Calculations on Heusler Co2FeSn (Fm-3m) with HSE12s yield a net magnetic moment μ of 1.70 Bohr magnetons per atom. When Co2FeSn (Fm-3m) is measured, the saturation moment per atom is 1.295 μB (film, 5 K, magnetometry).
With rev-vdW-DF2, we obtain for OsInO4 (P21/c, no. 14) a net magnetic moment μ of 0.07 Bohr magnetons per atom.
Calculations on W2Mo4Co3Ru (Amm2, no. 38) with PBEsol (remark: doubtful: two programs disagree under PBEsol) yield a net magnetic moment μ of 0.08 Bohr magnetons per atom.
Calculations on NbFeIr6 (P-6m2, no. 187) with AM05 (remark: not the ground state) yield a net magnetic moment μ of 0.36 Bohr magnetons per atom.
Calculations on Heusler GdCu2In with AM05 yield a net magnetic moment μ of 1.77 Bohr magnetons per atom.
Calculations on NiFe (C2/m, no. 12) with r2SCAN yield a net magnetic moment μ of 1.76 Bohr magnetons per atom. Experiment gives Fe0.5Ni0.5 (alloy, Fm-3m) a saturation moment per atom of 1.65 μB (magnetisation).
Calculations on VSeTe (P3m1) with optB88-vdW yield a net magnetic moment μ of 0.34 Bohr magnetons per atom.
With r2SCAN, we obtain for Zr8Fe3Ge (P422, no. 89) a net magnetic moment μ of 0.28 Bohr magnetons per atom.
Calculations on AlFeB2O6 (R-3) with HISS (remark: not the ground state) yield a net magnetic moment μ of 0.50 Bohr magnetons per atom.
With optB86b-vdW, we obtain for ZrRuSn (P-62m) (on the lattice of ZrRuAl) a net magnetic moment μ of 0.05 Bohr magnetons per atom.
Calculations on VRh (Pm-3m) with vdW-DF-cx+SOC yield a net magnetic moment μ of 0.81 Bohr magnetons per atom.
With r²SCAN+rVV10, we obtain for TaMnIrNi (Pmmm, no. 47) a net magnetic moment μ of 0.69 Bohr magnetons per atom.